- Bi$_2$O$_2$Se [I4/mmm, no. 139], -2.4% uniaxial strain parallel to [001]: GW (G0W0 from PBE) calculated lowest direct band-gap energy E$_{dir}$ 2.013 eV
- ferruccite (NaBF$_4$): LAK calculated lowest direct band-gap energy E$_{dir}$ 8.518 eV
- sodium gallium telluride NaGaTe2 [I4/mcm], at 1 GPa: PBE0 calculated lowest direct band-gap energy E$_{dir}$ 1.624 eV
- NaSnP (sodium tin phosphide) [P6$_3$mc, no. 186]: HSE06 calculated lowest direct band-gap energy E$_{dir}$ 1.660 eV
- Bi$_2$SeTe$_2$ [R3m, no. 160]: LDA calculated lowest direct band-gap energy E$_{dir}$ 0.282 eV [measured: Bi2SeTe2 (R-3m): band gap = 0.3 eV (n-type)]
- orthorhombic CaH$_2$: r2SCAN calculated lowest direct band-gap energy E$_{dir}$ 4.222 eV
- Ta$_2$S$_5$ (tantalum sulfide) [Pbam, no. 55], external pressure of 3 GPa: HSE06 calculated lowest direct band-gap energy E$_{dir}$ 1.226 eV
- cubic NaTaO3 [Pm-3m]: HSE06@PBE calculated lowest direct band-gap energy E$_{dir}$ 4.803 eV [measured: NaTaO3 (orthorhombic perovskite, Pnma): band gap = 4.0 eV]
- ZnSiN2 [R3m], -3% biaxial strain in the (10-10) plane: HSE06 calculated lowest direct band-gap energy E$_{dir}$ 1.884 eV
- Ba$_2$HgGa$_2$O$_6$ (barium mercury gallium oxide) [R-3m, no. 166]: PBE+D3 calculated lowest direct band-gap energy E$_{dir}$ 0.684 eV
- In2GaAlO6 [P-6m2]: GW (G0W0 from PBE) calculated lowest direct band-gap energy E$_{dir}$ 3.360 eV
- HfZrS4, sheet: HSE06@PBE calculated lowest direct band-gap energy E$_{dir}$ 2.060 eV
- In$_4$AsN$_3$ [P-43m, no. 215]: r2SCAN0 (remark: doubtful: the k-mesh, or the interpolation on it, may be too coarse) calculated lowest direct band-gap energy E$_{dir}$ 0.640 eV
- WS2 [P63/mmc], +2% biaxial strain in the (0001) plane, other dimensions held: PBEsol calculated lowest direct band-gap energy E$_{dir}$ 1.569 eV [measured: unstrained WS2 (P63/mmc): smallest direct gap = 1.98 eV (300 K, A exciton transition energy, exciton binding not added)]
- Sr$_2$MgB$_2$O$_6$ [C2/m, no. 12], (010) biaxial strain, ε = +1.5%: HSE06 calculated lowest direct band-gap energy E$_{dir}$ 6.140 eV [measured: unstrained Sr2MgB2O6 (C2/m): optical gap = 7.21 eV (single crystal, UV cut-off edge in transmission)]
- WMo$_3$S$_8$ (tungsten molybdenum sulfide) [P-6m2, no. 187]: LDA calculated lowest direct band-gap energy E$_{dir}$ 1.583 eV